Calculated properties

| Compound | Space group | System | Theory | Result | experimental value |
|---|---|---|---|---|---|
| YScInN3 | I4mm | +2% biaxial strain in the (100) plane, other dimensions held | WC | calculated minimum vertical band gap 0.577 eV | - |
| InGa$_{3}$O$_{6}$ | Cm, #8 | at 1.5 GPa | HSE06@PBE | calculated bandgap 3.37 eV | In0.5Ga1.5O3 (alloy, monoclinic beta-Ga2O3 type (dominant), C2/m): band gap 4.55 eV (film) |
| SnGe$_{4}$O$_{5}$ | I4/mmm, #139 | - | DFT (PBE) | volume 18.2 Å3/atom | - |
| Cs$_{2}$FeGaS$_{4}$ | C2, #5 | +1.5% equibiaxial strain in (001) | WC | maximum local spin moment 3.521 Bohr magnetons | - |
| CdAg2Sn | Fm-3m | - | DFT (PBE) | density of states within about 0.2 eV of the Fermi energy 0.313 states/eV per atom; mean carrier speed at the Fermi energy 11.46 10⁵ m/s | - |
| HfN | P-6m2 | - | SevenNet-0 (machine-learned potential) | shear modulus (VRH average) 106.3 GPa; aggregate Young's modulus Y (VRH) 279.3 GPa; energy difference ΔE vs. the rock salt (B1) structure 292.4 meV atom⁻¹; Poisson's ratio (Voigt–Reuss–Hill average) 0.313; longitudinal wave speed c$_{L}$ in a polycrystal 5.416 km/s; polycrystalline transverse sound velocity 2.824 km/s | HfN (cubic, Fm-3m): shear modulus 202 GPa, Poisson's ratio 0.25; HfN (rock salt, Fm-3m): Young's modulus 498 GPa (orientation average from single-crystal elastic constants) |
| Mg$_{2}$B$_{2}$O$_{5}$ | P$\bar{1}$, #2 | - | SevenNet-l3i5+D3(BJ) (machine-learned potential) | formation energy from the elements -2.69 eV atom⁻¹ | - |
| MgZnO$_{2}$ | P3m1, #156 | -2% equibiaxial strain in (0001) | LAK | E(ε) − E(0) 7.531 meV atom⁻¹; avg. in-plane stress (+ = tension) -5.083 GPa | - |